Task: estimate the DFT (PBEsol) result for Ti3V2Ge3 (space group P63/mcm).
Answer: mean atomic volume 14.7 Å³ per atom

Task: estimate the hybrid DFT (HSE06) result for B20 RuGe (space group P213).
Answer: mean atomic volume 14.1 Å³ per atom

Task: estimate the r2SCAN+rVV10 result for Ho2InTe (space group Cmcm).
Answer: mean atomic volume 27.5 Å³ per atom

Task: estimate the hybrid DFT (HSE06) result for GeSeS (space group P21/c).
Answer: mean atomic volume 30.0 Å³ per atom

Task: estimate the r2SCAN+rVV10 result for Rb2InTe2 (space group P21/c).
Answer: mean atomic volume 41.7 Å³ per atom

Task: estimate the r2SCAN+rVV10 result for ZrAl2Ge (space group I4/mmm).
Answer: mean atomic volume 17.2 Å³ per atom

Q: What does DFT (r2SCAN) give for cubic perovskite potassium vanadium trifluoride?
A: The mean atomic volume is 14.0 Å³ per atom.
In experiments on it, the volume is 14.10 Å³/atom (diffraction).

Q: What does DFT (r2SCAN) give for Cd3GaO4 (space group I-42m)?
A: The mean atomic volume is 15.1 Å³ per atom.

Task: estimate the DFT (r2SCAN) result for AgPb4 (space group Ccce).
Answer: mean atomic volume 29.1 Å³ per atom

Task: estimate the DFT (r2SCAN) result for TiMn (space group Pm-3m) (no spin).
Answer: mean atomic volume 13.0 Å³ per atom

Q: What does DFT (r2SCAN) give for Ga2GeTe (space group I-42d)?
A: The mean atomic volume is 26.5 Å³ per atom.

Task: estimate the DFT (r2SCAN) result for orthorhombic terbium manganite.
Answer: mean atomic volume 11.3 Å³ per atom
Experiment gives TbMnO3 (Pnma) a volume of 11.49 Å³/atom (diffraction).

Task: estimate the r2SCAN+rVV10 result for BaSbSe2F (space group P-1).
Answer: mean atomic volume 27.1 Å³ per atom
In the lab, it shows a volume of 26.88 Å³/atom (293 K, diffraction).

Q: What does DFT (r2SCAN) give for La6MoO12 (space group R-3)?
A: The mean atomic volume is 16.0 Å³ per atom.

Q: What does r2SCANh give for beta-gallium sesquioxide?
A: The mean atomic volume is 10.4 Å³ per atom.
In the lab, Ga2O3 (C2/m) shows a volume of 10.44 Å³/atom (273 K, diffraction).

Task: estimate the DFT (r2SCAN) result for LaNi5H7 (space group Cmc21).
Answer: mean atomic volume 8.2 Å³ per atom

Task: estimate the DFT (r2SCAN) result for CsCu4Se3 (space group P4/mmm).
Answer: mean atomic volume 21.0 Å³ per atom

Task: estimate the DFT (r2SCAN) result for ZrSnO4 (space group Cmmm).
Answer: mean atomic volume 12.5 Å³ per atom

Q: What does r2SCAN+U+rVV10 give for delafossite silver iron oxide (space group R-3m)?
A: The mean atomic volume is 12.3 Å³ per atom.
In the lab, it shows a volume of 12.39 Å³/atom (diffraction).

Q: What does r2SCAN+U give for Cu2VO5 (space group Pnnm)?
A: The mean atomic volume is 13.1 Å³ per atom.

Q: What does r2SCANh give for alpha-Ga4GeO8?
A: The mean atomic volume is 10.8 Å³ per atom.
In the lab, it shows a volume of 10.84 Å³/atom (diffraction).

Q: What does hybrid DFT (HSE06) give for Ba6Y2Ga4O15 (space group P2/c)?
A: The mean atomic volume is 16.2 Å³ per atom.

Q: What does DFT (r2SCAN) give for Ca2IrPdI (space group P-6m2)?
A: The mean atomic volume is 26.9 Å³ per atom.

Q: What does r2SCAN+rVV10 give for CdPb2Sb2 (space group R-3m)?
A: The mean atomic volume is 29.6 Å³ per atom.